AgIn5Te8 [P-42m] by DFT-PBEsol (remark: without LO-TO splitting) → maximum zone-center phonon frequency (no LO-TO splitting) 185 cm^-1
ZrTiAs [I4/mmm] by DFT (LDA) → cell volume per atom 16.8 Å³ per atom
Ga2PN [P4/mmm], under biaxial strain of +2.4% in the (001) plane by DFT-r2SCAN (remark: without LO-TO splitting) → maximum zone-center phonon frequency (no LO-TO splitting) 430 cm^-1
W2MoPt [Pmmm] by optB88-vdW → D(E) averaged from about 0.2 eV below to about 0.2 eV above E_F 0.876 states/eV per atom, average Fermi velocity 4.021 10⁵ m/s
Ag2Al [Cmc21] by DFT-PBEsol (remark: without LO-TO splitting) → maximum zone-center phonon frequency (no LO-TO splitting) 271 cm^-1
Ti4SbN2S [P-6m2] by DFT (LDA) → formation enthalpy -1.70 eV/atom
Mg3Zn2S3Se2 [R3m] by DFT-r2SCAN → cell volume per atom 22.8 Å³ per atom
KNa2Sc3Se6 [Cm] by DFT-PBEsol → average high-frequency dielectric constant 7.150, polarization-averaged long-wavelength refractive index 2.674
Zr2NiSi2 [P4/mbm] by DFT-HSE06 (remark: doubtful: it includes the strain energy of another functional's geometry) → formation enthalpy -0.88 eV/atom
PtTe [R-3m], +2.4% uniaxial strain parallel to [1-100] by rev-vdW-DF2 (remark: without LO-TO splitting) → maximum zone-center phonon frequency (no LO-TO splitting) 169 cm^-1; vs experiment: PtTe (R-3m): highest zone-centre phonon 185.1 cm⁻¹ (film, Raman)
Ba2Sr2AsBiO [Imm2] by vdW-DF3-opt2 → K_0 39 GPa
Fr2Ga2Sb2O [C2/m] by DFT-r2SCAN → calculated E_g (direct) 0.698 eV
AgInAt4 [I-4] by PET-MAD-S 1.6 (machine-learned potential) → second-order elastic constant C44 8.11 GPa, VRH Poisson's ratio 0.312, polycrystalline P-wave velocity 1.504 km/s, transverse wave speed c_T in a polycrystalline solid 0.787 km/s, Debye temperature from elastic constants 75.08 K
TaRuCo [P63/mmc], -1.5% uniaxial strain parallel to [0001] by v2-sregTM → D(E) averaged from about 0.2 eV below to about 0.2 eV above E_F 0.636 states/eV per atom
HgI2Br [P1] by r2SCAN+D3(BJ) → formation enthalpy -0.57 eV/atom
MgHgTeSe [Cm] by DFT-HSE06 → calculated E_g (direct) 1.305 eV
Na2TaBiO6 [R3], +0.8% biaxial strain in the (0001) plane by DFT-r2SCAN → frequency of the lowest Γ-point optical mode (negative values denote imaginary frequencies) 16.36 cm^-1, average high-frequency dielectric constant 5.158, polarization-averaged long-wavelength refractive index 2.271, double refraction (n_e − n_o) 0.014
Li3PS3 [R3m] by evGW0@r2SCAN → calculated electronic band gap 4.26 eV
body-centered cubic W by DFT-HSE06 → cell volume per atom 15.8 Å³ per atom; vs experiment: volume 15.85 Å³/atom (298 K, diffraction)
AuIn3As2Te2 [P-4m2], under 2 GPa by DFT-PBEsol (remark: without LO-TO splitting) → maximum zone-center phonon frequency (no LO-TO splitting) 219 cm^-1
moganite (SiO2) [C2/c], +0.5% biaxial strain in the (010) plane by DFT-r2SCAN → cell volume per atom 12.8 Å³ per atom; vs experiment: unstrained SiO2 (C2/c): volume 12.67 Å³/atom (298 K, diffraction)
CsKIn2O2 [Cm] by MACE-MPA-0 (machine-learned potential) → cell volume per atom 27.6 Å³ per atom
Y2TeSe [R3m], +1.5% uniaxial strain parallel to [11-20] by r2SCAN+SOC → calculated electronic band gap 0.00 eV
Hg2Zn3S4Se [Imm2] by DFT-r2SCAN → mass density 5.919 g/cm^3, average nearest-neighbor distance 2.402 Å, cell length a 3.958 Å, length of lattice vector b 3.979 Å, c-axis length 28.66 Å, ⟨d⟩ from the Hg site to its 4 NNs 2.575 Å
CoAl3 [P4/mmm] by DFT-r2SCAN → D(E) averaged from about 0.2 eV below to about 0.2 eV above E_F 0.410 states/eV per atom, average Fermi velocity 6.251 10⁵ m/s, Drude plasma energy ħω_p averaged over directions 6.215 eV, ab-plane unscreened plasma frequency 6.192 eV, c-axis Drude plasma frequency 6.260 eV, directionally averaged resistivity–mean free path product 10.05 10⁻¹⁶ Ω m²
TiCoAgCu [P4mm] by DFT-PBEsol → second-order elastic constant C13 136.6 GPa, second-order elastic constant C33 163.2 GPa, second-order elastic constant C44 69.94 GPa, Drude plasma energy ħω_p averaged over directions 3.703 eV, ab-plane unscreened plasma frequency 4.034 eV, c-axis Drude plasma frequency 2.932 eV
Ba2In2O5 [Ima2] by DFT-r2SCAN → ε(0) 14.3
Ti3Zn6SiGe2 [C2/m] by PET-MAD-S 1.6 (machine-learned potential) → cell volume per atom 14.5 Å³ per atom
MgHfIrRh [F-43m] by SevenNet-l3i5 (machine-learned potential) (remark: without LO-TO splitting) → maximum zone-center phonon frequency (no LO-TO splitting) 262 cm^-1
W2AlC [P63/mmc], under biaxial strain of -0.75% in the (10-10) plane by DFT-r2SCAN → c-axis length 13.57 Å, mass density 12.93 g/cm^3, average nearest-neighbor distance 2.277 Å, smallest first-neighbour distance of aluminum 2.758 Å, largest Al–ligand distance in the first coordination shell 2.992 Å, ε_⊥ (normal to the (10-10) plane) 0.694 %
TiPtSi [F-43m], +1% biaxial strain in the (110) plane by DD-RSH-CAM → calculated E_g (direct) 2.386 eV
CaCoOS [Cmc21] by DFT (LDA) → magnetic moment per atom 0.00 μ_B/atom